crystal	space group	case	functional	remark	result	experimental value
tetragonal Sr2ZrRuO6	P4/mmm, No. 123	-	DFT-PBE	-	lattice parameter along the a axis 4.083 Å; length of lattice vector c 8.132 Å; crystal density 5.679 g/cm^3; average nearest-neighbor distance 2.176 Å; minimum distance from Zr to its nearest neighbors 2.041 Å; longest Zr–X distance (X = first-shell neighbor) 2.092 Å	-
Ga	Cmce	-3.6% biaxial strain in the (001) plane	DFT-PBEsol	-	lattice parameter along the a axis 4.336 Å; crystal density 6.230 g/cm^3; average nearest-neighbor distance 2.445 Å; minimum distance from Ga to its nearest neighbors 2.445 Å; lattice strain perpendicular to the (001) planes 3.095 %	Ga (Cmce): a = 4.523, b = 7.661, c = 4.524 Å (diffraction, on the paper's own axes); unstrained Ga (α, Cmce): density 5.9 g/cm³
orthorhombic Ni5AuZn6	Pmmm, No. 47	+2% (100) biaxial strain	DFT-PBEsol	-	lattice parameter along the a axis 3.283 Å; lattice constant b 5.462 Å; length of lattice vector c 8.197 Å; crystal density 9.972 g/cm^3; average nearest-neighbor distance 2.505 Å; minimum distance from Zn to its nearest neighbors 2.473 Å	-
hexagonal ScAg2	P6/mmm, No. 191	3 GPa	DFT (r2SCAN)	-	lattice parameter along the a axis 4.642 Å; length of lattice vector c 2.972 Å; crystal density 7.807 g/cm^3; average nearest-neighbor distance 2.777 Å; ⟨d⟩ from the Ag site to its 11 NNs 2.943 Å	-
monoclinic TaSn3Se8	P2/m, No. 10	-1% (010) biaxial strain	r²SCAN+D3(BJ)	-	lattice parameter along the a axis 6.126 Å; lattice constant b 3.740 Å; length of lattice vector c 13.30 Å; crystal density 6.372 g/cm^3; average nearest-neighbor distance 2.647 Å; minimum distance from Sn to its nearest neighbors 2.686 Å	-
1T-SnSe2	P-3m1, No. 164	-	PBE+D3(BJ)	-	lattice parameter along the a axis 3.842 Å; length of lattice vector c 6.009 Å; crystal density 5.982 g/cm^3; average nearest-neighbor distance 2.731 Å; d_min(Sn–any atom) 2.731 Å	a = 3.81, c = 6.14 Å (single crystal), density 6.01 g/cm³ (trigonal)
monoclinic ZrNb7	P2/m, No. 10	-	DFT-PBEsol	-	lattice parameter along the a axis 2.890 Å; lattice constant b 9.236 Å; length of lattice vector c 5.451 Å; crystal density 8.588 g/cm^3; average nearest-neighbor distance 2.796 Å; β (conventional cell) 99.80 degrees	-
rhombohedral NaAuC2N2	R-3, No. 148	+0.5% (0001) biaxial strain	DFT (r2SCAN)	-	lattice parameter along the a axis 6.508 Å; length of lattice vector c 25.50 Å; crystal density 4.345 g/cm^3; average nearest-neighbor distance 1.525 Å; minimum distance from C to its nearest neighbors 1.168 Å; longest C–X distance (X = first-shell neighbor) 1.168 Å	-
trigonal Sn2GeSe3	P-3m1, No. 164	-2.25% (0001) biaxial strain	DFT-PBE	-	lattice parameter along the a axis 4.096 Å; length of lattice vector c 10.51 Å; crystal density 5.950 g/cm^3; average nearest-neighbor distance 2.920 Å; minimum distance from Ge to its nearest neighbors 2.847 Å; longest Ge–X distance (X = first-shell neighbor) 2.847 Å	-
orthorhombic CaPtGa	Pnma, No. 62	uniaxial [100] strain of -1%	DFT (r2SCAN)	-	lattice parameter along the a axis 7.022 Å; lattice constant b 4.433 Å; length of lattice vector c 7.604 Å; crystal density 8.556 g/cm^3; average nearest-neighbor distance 2.720 Å; minimum distance from Pt to its nearest neighbors 2.596 Å	CaPtGa (Pnma): a = 7.184, b = 4.429, c = 7.595 Å (diffraction, on the paper's own axes)
In3PSb2	I4/mmm	-0.8% uniaxial strain along [001]	DFT-PBE	-	lattice parameter along the a axis 4.223 Å; length of lattice vector c 17.82 Å; crystal density 6.465 g/cm^3; average nearest-neighbor distance 2.845 Å; minimum distance from P to its nearest neighbors 2.691 Å; longest P–X distance (X = first-shell neighbor) 2.986 Å	-
RuCoNi3Al5	Amm2	-	DFT-PBE	-	lattice parameter along the a axis 2.974 Å; lattice constant b 4.075 Å; length of lattice vector c 20.38 Å; crystal density 6.332 g/cm^3; average nearest-neighbor distance 2.499 Å; minimum distance from Ni to its nearest neighbors 2.493 Å	-
cubic BaCaTi2O6	Fm-3m, No. 225	-	DFT-PBEsol	-	lattice parameter along the a axis 7.841 Å; crystal density 5.087 g/cm^3; average nearest-neighbor distance 2.123 Å	-
PdTeSe	C2/m	+0.75% uniaxial strain along [010]	DFT-PBE	-	lattice parameter along the a axis 11.95 Å; lattice constant b 3.983 Å; length of lattice vector c 6.844 Å; crystal density 7.590 g/cm^3; average nearest-neighbor distance 2.609 Å; minimum distance from Pd to its nearest neighbors 2.569 Å	-
monoclinic ordered Sn0.75Ge0.25O2	C2/m, No. 12	uniaxial [010] strain of -0.8%	DFT-PBEsol	-	lattice parameter along the a axis 9.340 Å; lattice constant b 6.228 Å; length of lattice vector c 4.725 Å; crystal density 6.728 g/cm^3; average nearest-neighbor distance 1.966 Å; minimum distance from Sn to its nearest neighbors 2.025 Å	-
orthorhombic NbTi3C2Si2	Pmm2, No. 25	-0.5% (010) biaxial strain	DFT-PBEsol	-	lattice parameter along the a axis 2.941 Å; lattice constant b 5.658 Å; length of lattice vector c 6.436 Å; crystal density 4.910 g/cm^3; average nearest-neighbor distance 2.264 Å; minimum distance from Si to its nearest neighbors 2.617 Å	-
trigonal ordered W0.5Mo0.5Al5	P312, No. 149	uniaxial [11-20] strain of -1%	DFT-PBE	-	lattice parameter along the a axis 4.911 Å; length of lattice vector c 8.901 Å; crystal density 4.939 g/cm^3; average nearest-neighbor distance 2.753 Å; minimum distance from Mo to its nearest neighbors 2.748 Å; longest Mo–X distance (X = first-shell neighbor) 2.847 Å	-
cubic La2TiFeS6	Fm-3m, No. 225	-	DFT-PBEsol	-	lattice parameter along the a axis 9.084 Å; crystal density 5.085 g/cm^3; average nearest-neighbor distance 2.419 Å	-
hexagonal BaReO3	P6_3mc, No. 186	-1% (0001) biaxial strain	DFT-PBEsol	-	lattice parameter along the a axis 5.684 Å; length of lattice vector c 5.362 Å; crystal density 8.226 g/cm^3; average nearest-neighbor distance 2.158 Å; minimum distance from Re to its nearest neighbors 2.008 Å; longest Re–X distance (X = first-shell neighbor) 2.027 Å	-
TiTaNbAl9	Fmm2	-	DFT-PBE	-	lattice parameter along the a axis 5.445 Å; lattice constant b 8.618 Å; length of lattice vector c 16.32 Å; crystal density 4.895 g/cm^3; average nearest-neighbor distance 2.712 Å	-
hexagonal Ti5Ge3	P6_3/mcm, No. 193	-2% (11-20) biaxial strain	DFT-PBEsol	-	lattice parameter along the a axis 7.416 Å; length of lattice vector c 5.044 Å; crystal density 6.218 g/cm^3; average nearest-neighbor distance 2.541 Å; minimum distance from Ge to its nearest neighbors 2.531 Å; longest Ge–X distance (X = first-shell neighbor) 3.046 Å	unstrained Ti5Ge3 (Mn5Si3 type (D8_8), P63/mcm): a = 7.552, c = 5.234 Å (X-ray diffraction)
InGa5P6	R3	-	DFT-PBEsol	-	lattice parameter along the a axis 6.726 Å; length of lattice vector c 19.19 Å; crystal density 4.301 g/cm^3; average nearest-neighbor distance 2.367 Å	-
rhombohedral Bi2Te3	R-3m, No. 166	-	PBE+D3(BJ)	-	lattice parameter along the a axis 4.385 Å; length of lattice vector c 30.13 Å; crystal density 7.951 g/cm^3; average nearest-neighbor distance 3.103 Å; minimum distance from Bi to its nearest neighbors 3.069 Å; longest Bi–X distance (X = first-shell neighbor) 3.238 Å	a = 4.383, c = 30.487 Å (tellurobismuthite, hexagonal axes), density 7.859 g/cm³ (hexagonal, 298 K)
trigonal ordered MoS0.5Se1.5	P-3m1, No. 164	-1.6% (0001) biaxial strain	PBE+D3(BJ)	-	lattice parameter along the a axis 3.192 Å; length of lattice vector c 25.31 Å; crystal density 6.852 g/cm^3; average nearest-neighbor distance 2.476 Å; minimum distance from Mo to its nearest neighbors 2.400 Å; longest Mo–X distance (X = first-shell neighbor) 2.520 Å	-
hexagonal MnB2	P6/mmm, No. 191	-	DFT-PBE	not the ground state	lattice parameter along the a axis 2.983 Å; length of lattice vector c 2.933 Å; crystal density 5.624 g/cm^3; average nearest-neighbor distance 1.902 Å; minimum distance from Mn to its nearest neighbors 2.262 Å; longest Mn–X distance (X = first-shell neighbor) 2.262 Å	a = 3.007, c = 3.037 Å (AlB2 type), density 5.34 g/cm³ (hexagonal, theoretical density)
rhombohedral Al2O3	R3m, No. 160	uniaxial [0001] strain of +2.4%	DFT-PBEsol	-	lattice parameter along the a axis 3.002 Å; length of lattice vector c 17.70 Å; crystal density 3.676 g/cm^3; average nearest-neighbor distance 1.874 Å; minimum distance from Al to its nearest neighbors 1.734 Å; longest Al–X distance (X = first-shell neighbor) 2.009 Å	unstrained Al2O3 (phase not stated): density 3.97 g/cm³ (298 K, fibers)
monoclinic ordered PbSe0.75Te0.25	C2/m, No. 12	-	DFT-PBEsol	-	lattice parameter along the a axis 14.52 Å; lattice constant b 4.376 Å; length of lattice vector c 7.570 Å; crystal density 8.368 g/cm^3; average nearest-neighbor distance 3.075 Å; β (conventional cell) 99.95 degrees	-
rhombohedral ordered In1.5Ga0.5O3	R3, No. 146	-	DFT-PBE	-	lattice parameter along the a axis 5.450 Å; length of lattice vector c 14.43 Å; crystal density 6.847 g/cm^3; average nearest-neighbor distance 2.074 Å	-
monoclinic TiSiC2	Cm, No. 8	-	DFT-PBE	-	lattice parameter along the a axis 36.86 Å; lattice constant b 3.209 Å; length of lattice vector c 5.607 Å; crystal density 3.507 g/cm^3; average nearest-neighbor distance 1.931 Å; β (conventional cell) 92.62 degrees	-
rhombohedral GeSb2Se2Te2	R3m, No. 160	-	rVV10	-	lattice parameter along the a axis 4.223 Å; length of lattice vector c 40.73 Å; crystal density 5.774 g/cm^3; average nearest-neighbor distance 2.935 Å	-
tetragonal ordered W0.5Mo0.5O3	P4/mmm, No. 123	2.5 GPa	DFT (r2SCAN)	-	lattice parameter along the a axis 3.788 Å; length of lattice vector c 7.576 Å; crystal density 5.739 g/cm^3; average nearest-neighbor distance 1.892 Å; minimum distance from W to its nearest neighbors 1.894 Å; longest W–X distance (X = first-shell neighbor) 1.899 Å	-
monoclinic TaSbO5	P2/m, No. 10	-	DFT-PBE	-	lattice parameter along the a axis 6.821 Å; lattice constant b 3.858 Å; length of lattice vector c 7.801 Å; crystal density 6.447 g/cm^3; average nearest-neighbor distance 1.945 Å; β (conventional cell) 106.2 degrees	-